First-principles data

TiNbFe4 (F-43m) was studied in GGA-PBEsol, where its average DOS within approximately ±0.4 eV of the Fermi level equals 1.308 states/eV per atom, its DOS spin polarization near E<sub>F</sub> equals -9.55 % and its maximum local spin moment equals 1.028 Bohr magnetons.

A two-dimensional structure of ZnS<sub>2</sub>C<sub>2</sub>O<sub>6</sub>F<sub>6</sub> (R-3) (layer count 1) was studied in HSEsol, where its calculated electronic band gap equals 8.02 eV.

The (110) surface plane of intermetallic ScHf<sub>4</sub>Zn<sub>5</sub> (P4/mmm) (t<sub>film</sub> = 6.9 Å) was studied in r2SCAN+SOC (remark: doubtful: it includes the strain energy of another functional's geometry), where its surface energy equals 1.81 J m⁻².

The neutral Sn vacancy in ordered In<sub>4.5</sub>Ga<sub>0.5</sub>Sn (P4/mmm) (24-atom simulation cell) was studied in GGA-PBEsol, where its average DOS within approximately ±0.4 eV of the Fermi level equals 0.490 states/eV per atom.

A two-dimensional structure of Ag<sub>2</sub>WSe<sub>4</sub> (silver tungsten selenide) (I-42m) (thickness of 2 layers) was studied in vdW-DF3-opt1, where its electron affinity (EA) equals 4.23 eV.

Within GGA-PBEsol, a (11-20) film of SrCuAs (about 8 Å thick (on the ordered crystal's own axes), with Sb for the outermost As) is found to have an average nearest-neighbor distance of 2.609 Å, a vertical distance between the top and bottom atoms of 6.789 Å and a nearest-neighbour distance from a substitution site to the rest of the slab of 2.433 Å.

Within HSE, the neutral Ru vacancy in intermetallic RuCuCo<sub>2</sub>Al<sub>4</sub> (I4/mmm) (32-atom cell, chemical potentials of the pure elements) (remark: doubtful: it includes the strain energy of another functional's geometry) is found to have a formation energy of 1.77 eV.

Within GGA-PBEsol, CaSnO3 (Cmcm) is found to have an atomic volume of 12.1 Å³ per atom. Experimentally, CaSnO3 (Pm-3m) has a volume of 10.97 Å³/atom (diffraction).

The (11-20) surface plane of intermetallic BaRh<sub>2</sub>Zn (R3m) (t<sub>film</sub> = 10.9 Å) was studied in rev-vdW-DF2 (remark: doubtful: it includes the strain energy of another functional's geometry), where its surface energy equals 1.31 J m⁻².

Within r²SCAN, ordered CaMg<sub>0.25</sub>Zn<sub>0.75</sub> (I4/mmm) is found to have an atomic volume of 25.9 Å³ per atom.

Within HSE, the (100) surface of FeCo3 (I4/mmm) (7.0 Å film) (remark: doubtful: it includes the strain energy of another functional's geometry) is found to have a surface energy of 1.89 J m⁻².

Within GGA-PBEsol, W at the Au position in alpha-TiAu (1 out of 16) is found to have an energy of substitution of 2.40 eV.

Within MACE-MPA-0 (machine-learned potential), C substituting for N (site 2 of 4) in Sc5GaN6 (Pmmm) (1 in 24) is found to have an energy of substitution of 2.93 eV.

The (110) surface plane of intermetallic Y<sub>4</sub>AgAl<sub>3</sub> (P4/mmm) (t<sub>film</sub> = 5.0 Å) was studied in r2SCAN+SOC (remark: doubtful: it includes the strain energy of another functional's geometry), where its surface energy equals 1.11 J m⁻².

Y2AlIr3 (R-3m) was studied in DFT-LDA, where its average DOS within approximately ±0.4 eV of the Fermi level equals 0.580 states/eV per atom.

The (101) surface plane of SrNi<sub>2</sub>Ge<sub>2</sub> (strontium nickel germanide) (I4/mmm) (t<sub>film</sub> = 11.5 Å) was studied in r²SCAN, where its average nearest-neighbor distance equals 2.452 Å, its film thickness t from the outermost nuclear positions equals 10.45 Å and its separation of the closest pair of atoms equals 2.247 Å.

Within DD-PBE0, the neutral Al vacancy (site 3 of 3) in Al<sub>3</sub>B<sub>5</sub>N<sub>5</sub>P<sub>3</sub> (Cm) (32-atom simulation cell) (remark: doubtful) is found to have a net spin magnetization integrated over the cell of 0.500 Bohr magnetons and a maximum local spin moment of 0.142 Bohr magnetons.

Sn substituting for C in Si2CN4 (Aea2) (1 in 4) was studied in GGA-PBEsol, where its calculated max. energy gap near E<sub>F</sub> equals 1.914 eV and its calculated energy gap between occupied and unoccupied states equals 1.914 eV.

Within GGA-PBEsol, neutral Mn on the Sb site in Hf<sub>5</sub>MnSb<sub>2</sub> (hafnium manganese antimonide) (C2/c) (32-atom simulation cell) (remark: doubtful) is found to have a net spin magnetization integrated over the cell of 2.211 Bohr magnetons.

ordered LaPt<sub>2</sub>Sn<sub>0.5</sub>Si<sub>1.5</sub> (P-4m2) was studied in GGA-PBEsol, where its average DOS within approximately ±0.4 eV of the Fermi level equals 0.521 states/eV per atom.

Within TM, the (010) surface plane of AgTeI (C2/m) (t<sub>film</sub> = 10.5 Å) is found to have a workfunction of 5.42 eV.

intermetallic LaRuIrGa<sub>2</sub> (I-4m2) was studied in OFR2 (remark: doubtful: it includes the strain energy of another functional's geometry), where its ΔE<sub>f</sub> equals -0.64 eV/atom.

Within HSE, the (100) surface plane of BaGa<sub>2</sub>Ge<sub>2</sub> (barium gallium germanide) (I4/mmm) (t<sub>film</sub> = 17.8 Å) (remark: doubtful: it includes the strain energy of another functional's geometry) is found to have a surface energy of 0.49 J m⁻².

Co at the Ag position in disilver dichromate (C2/m) (1 out of 6) was studied in r²SCAN, where its lattice parameter along the a axis equals 7.281 Å, its b equals 8.946 Å, its cell length c equals 4.805 Å, its average distance from the dopant site to its 6 nearest neighbors equals 2.023 Å and its change in cell volume per atom equals -3.854 %.